Calculated properties

anatase TiO2 (space group I41/amd), -3% biaxial strain in the (100) plane / Buckingham (force field) / strain energy 28.22 meV atom⁻¹ / direction-averaged in-plane stress σip (positive for tension) -14.34 GPa
zinc tin nitride ZnSnN2 (space group No. 156) / DFT-PBE / mean atomic volume 14.0 Å^3/atom
intermetallic MoW (space group No. 123) / DFT-PBEsol / theoretical density 14.66 g/cm³ / ⟨dNN⟩ 2.641 Å / length of lattice vector a 2.641 Å / unit cell dimension c 4.543 Å / Mo-site bond length averaged over the 12 nearest neighbours 2.841 Å
α-Ge3N4, ε_biax = +1% in the (0001) plane, all other strains zero / DFT (LDA) / lowest optical phonon frequency at Γ (imaginary shown as negative) 115.3 1/cm / one-third of the trace of the high-frequency dielectric tensor 5.129
SrCaNCl (space group No. 160) / PET-OMAD-S (machine-learned potential) / mean atomic volume 20.3 Å^3/atom
WC-type NbN / AM05 / mean density of states in a window of roughly ±0.2 eV centred on EF 0.119 states/eV per atom / Drude ħω_p (rms average over x, y and z) 1.652 eV / intraband plasma energy for polarisation parallel to the basal plane 1.753 eV / ρ0λ averaged over transport directions 57.90 10⁻¹⁶ Ω m² / resistivity–mean free path product in the basal plane 51.92 10⁻¹⁶ Ω m² / out-of-plane (c-axis) ρλ product 75.25 10⁻¹⁶ Ω m²; vs measured: NbN (Fm-3m): plasma energy = 7.17 eV (film, 295 K, Drude-Lorentz fit to published optical spectra), plasma energy = 9.15 eV (film, Drude-Lorentz fit to a published dielectric function)
intermetallic Ru2PtNi (space group No. 156) / WC / E_form 0.04 eV atom⁻¹
Ga3AlB2N6 (space group No. 8), pressurized to 2.5 GPa / DFT (LDA) / computed band-gap energy 2.97 eV